Calculated properties

Within DFT (PBEsol), Mg6AgGa [I4/mmm] is found to have a ρ(300 K) of 8.3 μΩ-cm. Within r2SCAN meta-GGA, BaCd5 [P6/mmm] is found to have a ρ(300 K) of 25.3 μΩ-cm. Within r2SCAN meta-GGA, AgV4GaC2 [P-6m2] is found to have a ρ(300 K) of 29.5 μΩ-cm. Ca2RhSi [Amm2] was studied in DFT (PBEsol), where its ρ(300 K) equals 33.3 μΩ-cm. Within DFT (PBEsol), VPd2Au [P4/mmm] is found to have a ρ(300 K) of 13.3 μΩ-cm. Within r2SCAN meta-GGA, CoPdSi2 [Pmc21] (keeping the IrPdSi2 lattice) is found to have a ρ(300 K) of 38.9 μΩ-cm. ZrPtNiGa [P-6m2] was studied in DFT (PBEsol), where its ρ(300 K) equals 26.2 μΩ-cm. Within r2SCAN meta-GGA, Ta4Mo3 [R-3m] is found to have a ρ(300 K) of 10.8 μΩ-cm. TaZrC2 [Pmmn] (keeping the TaNbC2 lattice) was studied in r2SCAN meta-GGA, where its ρ(300 K) equals 14.5 μΩ-cm. Within DFT (PBEsol), HfAl7 [Fm-3m] (keeping the HfGa7 lattice) is found to have a ρ(300 K) of 18.0 μΩ-cm. LaIrNi [Imma] was studied in r2SCAN meta-GGA, where its ρ(300 K) equals 39.9 μΩ-cm. IrPdSi2 [Pmc21] was studied in r2SCAN meta-GGA, where its ρ(300 K) equals 37.3 μΩ-cm. VWGe2Si2 [P4mm] was studied in r2SCAN meta-GGA, where its ρ(300 K) equals 19.4 μΩ-cm. SrZnPt2Sn [I-4m2] was studied in r2SCAN meta-GGA, where its ρ(300 K) equals 15.5 μΩ-cm. TiNb2Al9 [Fmmm] was studied in DFT (PBEsol), where its ρ(300 K) equals 23.8 μΩ-cm. Within DFT (PBEsol), TaNbCN [P63mc] is found to have a ρ(300 K) of 20.8 μΩ-cm. V6CoPd [Pm-3] was studied in DFT (PBEsol) (remark: doubtful), where its ρ(300 K) equals 116.6 μΩ-cm. Within r2SCAN meta-GGA, ScZr2 [I4/mmm] (remark: doubtful) is found to have a ρ(300 K) of 126.7 μΩ-cm. Within DFT (PBEsol), LaZrCu2Ga2 [P-6m2] is found to have a ρ(300 K) of 112.8 μΩ-cm. V2MoCu [Fm-3m] was studied in r2SCAN meta-GGA, where its ρ(300 K) equals 54.1 μΩ-cm. Ti4NiZn [P4/mmm] was studied in DFT (PBEsol), where its ρ(300 K) equals 47.0 μΩ-cm. Within r2SCAN meta-GGA, TiRhCu2 [P4/mmm] is found to have a ρ(300 K) of 42.4 μΩ-cm. α-Ti [P63/mmc] (+2% uniaxial strain along [0001], other dimensions held) was studied in r2SCAN meta-GGA, where its ρ(300 K) equals 45.9 μΩ-cm. In experiments on unstrained Ti (P63/mmc), the resistivity is 42 μΩ cm (293 K, handbook value). Within r2SCAN meta-GGA, W2Ti [Cmmm] is found to have a ρ(300 K) of 16.8 μΩ-cm.